Crystal  Space group  Case  Theory  Remark  Result  experimental value
hexagonal Mn₂SeTe  P6̄m2  -1% isotropic strain within the (112̄0) plane  DFT-PBE  -  lattice constant a 3.900 Å; lattice constant c 6.275 Å; density 6.296 g/cm³; mean distance to the nearest neighbour 2.706 Å; shortest distance from Te to its first shell of neighbours 2.809 Å; longest distance from Te to its first shell of neighbours 2.822 Å  -
trigonal CSi₂  P3̄m1  -  GFN1-xTB (tight binding)  -  shear modulus (Hill average) 65.33 GPa; Young's modulus (Hill average) 167.7 GPa; elastic constant C11 204.9 GPa; elastic constant C12 37.86 GPa; elastic constant C13 104.5 GPa; elastic constant C33 336.0 GPa  -
SnSiGe2  I-42d  -1% uniaxial strain along [001]  DFT-PBE  -  volume 25.4 Å³ per atom  -
monoclinic Ga₂B₃N₃P₂  Cm  at p = 5 GPa  GLLB-SC  -  calculated band gap 1.75 eV  -
NiCuAl2  P4/mmm  -  DFT (LDA)  -  volume 11.9 Å³ per atom  -
wurtzite CdSe  P63mc  +1% uniaxial strain along [0001], other dimensions held  Stillinger-Weber (force field)  without LO-TO splitting  top optical phonon 258 cm⁻¹  -
GaAlAsSb  R3m  -1% biaxial strain in the (10-10) plane  DFT-PBEsol  -  lowest optical phonon at the zone centre (negative if imaginary) 50.04 cm⁻¹  -
monoclinic HZO  P2₁/m  -  DFT-PBE  -  calculated smallest direct gap 4.384 eV  -
SnSi11  Cm  -1.5% uniaxial strain along [001]  DFT (LDA)  -  calculated band gap 0.35 eV  -
rhombohedral GaLaSe₃  R3c  -  PBE+D3(BJ)  doubtful: it includes the strain energy of another functional's geometry  energy of formation -1.10 eV per atom  -
tetragonal PZT 50/50  P4mm  -  DFT-PBE  doubtful: it includes the strain energy of another functional's geometry  energy of formation -2.39 eV per atom  -
orthorhombic CaPbH₄  Pmn2₁  -  PET-OMat-S (machine-learned potential)  -  lowest optical phonon at the zone centre (negative if imaginary) 26.05 cm⁻¹  -
CdInGaO4  Imma  -2.25% biaxial strain in the (100) plane, other dimensions held  DFT-PBE  -  hole mass (harmonic mean over directions) 1.365 m_e; mean in-plane stress, positive in tension -8.340 GPa  -
orthorhombic Mo₃WSe₈  Pmm2  [100]–[010] shear strain: +1.2%  GFN1-xTB (tight binding)  doubtful  mean electron mass 1.11 electron masses  -
trigonal WNbCN  P3m1  -  DFT-PBEsol  -  volume 10.6 Å³ per atom  -
tetragonal SnPbLi₂  P4/mmm  -  MACE-MPA-0 (machine-learned potential)  -  shear modulus (Hill average) 14.13 GPa; Young's modulus (Hill average) 36.74 GPa; elastic constant C11 55.67 GPa; elastic constant C12 13.50 GPa; elastic constant C13 25.46 GPa; elastic constant C33 36.39 GPa  -
monoclinic Ni₅Pt₂IrSi₈  Pm  -  DFT-PBEsol  -  density of states within about 0.4 eV of the Fermi level 0.263 states/eV per atom  -
rhombohedral Hg₃Mg₅S₄Se₄  R3m  +3% (0001) biaxial strain, out-of-plane dimension fixed  DFT-PBE  -  mean distance to the nearest neighbour 2.596 Å; shortest distance from Mg to its first shell of neighbours 2.490 Å; longest distance from Mg to its first shell of neighbours 2.641 Å  -
Ga4SeS3  Pm  -  SevenNet-l3i5 (machine-learned potential)  -  energy of formation -0.57 eV per atom  -
calomel (mercury(I) chloride)  -  -  r2SCAN+D3(BJ)  -  density 7.192 g/cm³; mean distance to the nearest neighbour 2.458 Å; lattice constant c 11.04 Å; mean distance from the Cl site to its first shell of neighbours 2.458 Å  density 7.15 g/cm³ (tetragonal, 293 K), a = 4.45, c = 10.89 Å (calomel, tetragonal)
SrHg2PAs  P4mm  -  PET-OMAD-S (machine-learned potential)  -  volume 27.4 Å³ per atom  -
hexagonal indium monoselenide  P6₃/mmc  -  PBE+D3(BJ)  -  energy of formation -0.42 eV per atom  InSe (phase not stated): formation enthalpy -28 kcal/mol, or -0.607 eV/atom (298 K)
PtSnS₄  -  2D slab, biaxial strain ε∥ = +2%  DFT-PBE  -  ionization potential 6.26 eV  -
tetragonal PbScY  I4/mmm  -2.25% isotropic strain within the (001) plane  DFT-r2SCAN  -  density of states within about 0.2 eV of the Fermi level 1.190 states/eV per atom; energy relative to the unstrained cell 12.75 meV/atom; mean in-plane stress, positive in tension -3.478 GPa  -
tetragonal CoBa₂Si₂O₇  P4̄2₁m  -  DFT-PBE  -  largest spin moment on one atom 2.697 μB  -
trigonal TiSnS₂Se₂  P3m1  +1% (0001) biaxial strain, out-of-plane dimension fixed  DFT (LDA)  -  energy relative to the unstrained cell 1.751 meV/atom; mean in-plane stress, positive in tension 1.566 GPa  -
hexagonal Sc₂BeP₂S  P6̄m2  at p = 6 GPa  PBE0  -  calculated smallest direct gap 2.410 eV  -
Mn2CoPdGe2  P-6m2  on the lattice of Mn2CoNiGe2  DFT-PBE  -  net moment 0.94 μB per atom  -
CdSnO2  P4mm  at 0.5 GPa  PBE+D3(BJ)  -  change in volume -1.629 %  -
hexagonal VCsBr₃  P6₃/mmc  -3% isotropic strain within the (0001) plane  DFT-PBEsol  -  volume 29.3 Å³ per atom  unstrained VCsBr3 (P63/mmc): volume 31.36 Å³/atom (diffraction)
moschelite (mercurous iodide)  -  -  DFT (LDA)  -  volume 32.1 Å³ per atom  volume 35.39 Å³/atom (diffraction)
monoclinic AlGaInAs₃  Cm  -  GW (G0W0@PBE)  -  calculated smallest direct gap 1.303 eV  -